Calculated properties

2H-SnS₂ was studied in HSEsol, where its theoretical bandgap equals 2.0 eV. In the lab, it shows a band gap of 2.2 eV (298 K, direct).

PbMgSe2 (P3m1) (on the lattice of PbCdSe2) was studied in rSCAN, where its theoretical bandgap equals 1.4 eV.

rock salt RbBr was studied in GW (G0W0@PBEsol), where its theoretical bandgap equals 6.8 eV. In the lab, RbBr (Fm-3m) shows a band gap of 7.4 eV (rocksalt).

Within LDA, In₃AlP₄ (P4̄3m, #215) (on the lattice of AlIn3As4) is found to have a theoretical bandgap of 0.2 eV. As measured, In3AlP4 (alloy, P63mc) has a band gap of 2.05 eV (nanostructure, 300 K, cathodoluminescence).